First-principles data

HfNbMo2 in P4/mmm | HISS+SOC | calculated band gap: 0.0 eV
WCu3 in Pm-3m, keeping the WRu3 lattice | AM05 | lowest optical phonon at the zone centre (negative if imaginary): 81.61 cm⁻¹
WMo3Ru4 in P-6m2 | GGA-PBEsol | elastic constant C33: 585.9 GPa | elastic constant C44: 123.7 GPa | Poisson's ratio (Hill average): 0.315 | longitudinal speed of sound in a polycrystal: 6.174 km/s | transverse speed of sound in a polycrystal: 3.209 km/s | elastic Debye temperature: 439.9 K
SC16 GaAs in Pa-3, +0.75% biaxial strain in the (111) plane | r²SCAN (remark: without LO-TO splitting) | highest zone-center phonon: 252 cm-1 [lab value: unstrained GaAs (F-43m): highest zone-centre phonon 268.2 cm⁻¹ (far-infrared ellipsometry)]
MgZnO2 in Cmmm | rigid-ion Morse (force field) | volume: 12 Å³/atom
Cs3K2LiSb2 in R-3m | HSE | calculated band gap: 1.6 eV
Hf3TaPd2Sb6 in Fmm2 | HSE | formation energy: -0.5 eV/atom
Ni2GeO6 in C2/m | rVV10 | volume: 11 Å³/atom
InVO4 in Cmcm | DFT-LDA | formation energy: -2.3 eV/atom
Na2TlBiI4Br2 in P1 | GGA-PBEsol | lowest optical phonon at the zone centre (negative if imaginary): 26.93 cm⁻¹ | mean electronic relative permittivity: 4.921 | long-wavelength refractive index (mean over directions): 2.218
IrCu2Al3 in P-3m1 | PET-MAD-S 1.6 (machine-learned potential) | volume: 13 Å³/atom
In2Si2S3O3 in P1, +1% [001] uniaxial strain | B3PW91 | calculated smallest direct gap: 3.265 eV
Zn2YSi2 in P4/mmm | PET-MAD-S 1.6 (machine-learned potential) | highest zone-centre vibration of the computed cell: 467.0 cm⁻¹
KHI2 in I4/mcm | SevenNet-0 (machine-learned potential) | volume: 39 Å³/atom
Ca8SnGeP2 in I4/mmm | MS-PBEl | volume: 31 Å³/atom
Al5PSb4 in R3m | HSE03 | calculated smallest direct gap: 0.758 eV
CaLa2InO in P4/mmm | HISS | calculated band gap: 0.0 eV
In2AlSb3 in P3m1 | GGA-PBEsol (remark: without LO-TO splitting) | highest zone-center phonon: 311 cm-1
CoPt8 in I4/mmm | r²SCAN | density of states within about 0.2 eV of the Fermi level: 1.036 states/eV per atom | spin polarisation near the Fermi level: -15.34 % | shear modulus (Hill average): 87.44 GPa | Young's modulus (Hill average): 235.8 GPa | elastic constant C11: 386.9 GPa | elastic constant C12: 172.5 GPa
HfZr3CN3 in Pmm2 | HSE03 | calculated band gap: 0.0 eV
HfTa2TiN2 in Pm | r²SCAN | volume: 13 Å³/atom
SeOF2 in P1 | rVV10 | lattice constant b: 4.417 Å | lattice constant c: 4.852 Å | density: 3.292 g/cm³ | mean distance to the nearest neighbour: 1.721 Å
IrSF in P3m1, P = 2 GPa | HSE06+D3 | change in volume: -4.836 %
Mg2CdZn3Se6 in P3m1 | HISS | calculated smallest direct gap: 2.727 eV
W2N3 in P63/mmc | vdW-DF-cx | density of states within about 0.2 eV of the Fermi level: 0.402 states/eV per atom
Na2Al2STeSe2 in C2, on the lattice of Ag2Al2STeSe2 | r²SCAN | lowest optical phonon at the zone centre (negative if imaginary): 40.48 cm⁻¹ | mean electronic relative permittivity: 4.462 | long-wavelength refractive index (mean over directions): 2.112
In2PAs in Pmn21 | GGA-PBEsol | formation energy: -0.2 eV/atom
Nb2Cu in Fmmm | RPA@r2SCAN (remark: doubtful: it includes the strain energy of another functional's geometry) | formation energy: 0.1 eV/atom
Mg2NbN3 in Cmcm | PET-MAD-S 1.6 (machine-learned potential) | volume: 12 Å³/atom
SrMo2Si2C in P4/mmm, shear strain of +1.2% between the [100] and [001] directions | GGA-PBEsol | density of states within about 0.2 eV of the Fermi level: 0.474 states/eV per atom | energy relative to the unstrained cell: 0.646 meV/atom | shear stress: 1.068 GPa
AgRu2 in I4/mcm | GGA-PBEsol | volume: 16 Å³/atom
Na4SeS in P4/mmm | AM05 | energy of mixing from Na2Se and Na2S in the Fm-3m structure: 3.821 meV/atom